First-principles data

According to HSE06@PBE, ordered AlP0.5As0.5 [Cm, no. 8] (-0.8% (001) biaxial strain) has a calculated E_gap of 2.14 eV.

At the GW (G₀W₀@PBE) level, ScGe2SbTe5 [P3m1] (-1.2% biaxial strain in the (0001) plane) shows a calculated E_gap of 0.57 eV.

At the GGA-PBEsol level, ordered Ge0.25Si0.75O2 [C2/m, no. 12] (+2.4% (001) biaxial strain) shows a calculated E_gap of 3.30 eV.

At the GGA-PBEsol level, As1 O3 Ru1 [R3m, no. 160] (-1.6% (0001) biaxial strain) shows a calculated E_gap of 0.00 eV.

According to PBE+D3(BJ), W3ReS4Te4 [Pm] has a calculated E_gap of 0.00 eV.

According to GGA-PBE, TiWO5 [Pmm2] (-1.6% uniaxial strain along [010]) has a calculated E_gap of 0.24 eV.

At the GGA-PBE level, Mo1 Nb2 Ru9 [P4/mmm, no. 123] (4 GPa) shows a calculated E_gap of 0.00 eV.

At the r2SCAN+rVV10 level, Nb1 Se3 Te1 Ti1 [P3m1, no. 156] (+0.75% (0001) biaxial strain) shows a calculated E_gap of 0.00 eV.

In the lab, Mg0.5Zn0.5O (alloy, P63mc) shows a band gap of 4.5 eV (film). At the SCAN level, ordered Mg0.5Zn0.5O [P3m1, no. 156] (P3m1-ordered, unlike-pair fraction 17%) shows a calculated E_gap of 1.78 eV.

According to PBE+D3(BJ), Sb3 Te6 Y1 [Cm, no. 8] (lattice fixed to that of BiSb3Te6) has a calculated E_gap of 0.28 eV.

At the r2SCAN+rVV10 level, Sc2TlBi3 [P-6m2] shows a calculated E_gap of 0.00 eV.

According to PBE0@PBE, GaAl5As6 [Pm] has a calculated E_gap of 2.69 eV.

According to HSE06@PBE, ordered Hf0.5Zr0.5O2 [P2_1/c, no. 14] has a calculated E_gap of 5.70 eV.

According to GGA-PBEsol, B2 Co3 Hf1 [P6/mmm, no. 191] has a calculated E_gap of 0.00 eV.

Experimentally, WO3 (hexagonal, P6/mmm) has an optical gap of 3.17 eV (nanostructure, hydrothermal nanosheet film grown with 20% ethanol, UV-Vis Tauc plot). At the GGA-PBE level, hexagonal WO3 [P6/mmm] shows a calculated E_gap of 0.62 eV.

According to GGA-PBEsol, Al8 Co1 Ni7 [Pmmm, no. 47] has a calculated E_gap of 0.00 eV.

According to HSE06@PBE, a sheet of Hf3Se5Te (+0.8% uniaxial strain along a shortest lattice vector) has a calculated E_gap of 1.21 eV.

At the HSE06@PBE level, O6 Pb1 Sr1 Zr2 [Cmmm, no. 65] shows a calculated E_gap of 4.20 eV.

At the HSE06 hybrid DFT level, S3 W1 [P-42_1m, no. 113] shows a calculated E_gap of 1.38 eV.

At the r2SCAN+rVV10 level, GaB5N4P2 [Amm2] (at 0.5 GPa) shows a calculated E_gap of 0.39 eV.

According to rVV10, SnPb3Se2Te2 [Pm] has a calculated E_gap of 0.32 eV.

In experiments on CsCl (Pm-3m), the band gap is 8.3 eV. At the GW (G₀W₀@LDA) level, B1 CsCl shows a calculated E_gap of 7.68 eV.

At the r2SCAN meta-GGA level, Co1 Fe1 Pt1 [P3m1, no. 156] (lattice fixed to that of FeCoNi) shows a calculated E_gap of 0.00 eV.

At the r2SCAN meta-GGA level, Au2 Ge2 Te5 [P3m1, no. 156] shows a calculated E_gap of 0.00 eV.

According to HSE06+D3(BJ), C1 Ge1 S1 Zn1 [Pmm2, no. 25] has a calculated E_gap of 1.08 eV.

According to GGA-PBEsol, Cr1 Mn1 O4 [Cmmm, no. 65] (uniaxial strain ∥ [100]: -1.5%) has a calculated E_gap of 0.00 eV.

According to PBE+D3(BJ), B1 In2 Sb3 [Imm2, no. 44] (+2.4% uniaxial deformation along [001], cell otherwise fixed) has a calculated E_gap of 0.00 eV.

According to SCAN, Ga8P7Sb [Cm] (on the lattice of In8P7Sb) has a calculated E_gap of 0.00 eV.

At the GGA-PBEsol level, Ba2 Bi2 O5 [P2_1/c, no. 14] shows a calculated E_gap of 1.69 eV.

In experiments on Si3N4 (amorphous), the band gap is 5.0 eV (approximate value). According to WC, β-Si3N4 [P63/m] (started as P63) has a calculated E_gap of 4.16 eV.

According to GGA-PBEsol, ordered Sc0.5Al0.5N [P4/mmm, no. 123] (-1.2% (100) biaxial strain) has a calculated E_gap of 0.47 eV.

At the AM05 level, La2WO6 [P212121] (+2% uniaxial strain along [010]) shows a calculated E_gap of 3.31 eV.